Computed values

1. HgIn2Se4 [I-4]: optB86b-vdW cell volume per atom 29 Å³/atom [observed: volume 28.00 Å³/atom (diffraction)]
2. Hg6Cs2S7 [P42nm, tetragonal]: DFT-r2SCAN lattice parameter a 14.163 Å, c-axis length 4.218 Å [observed: a = 14.063, c = 4.189 Å (215 K, diffraction)]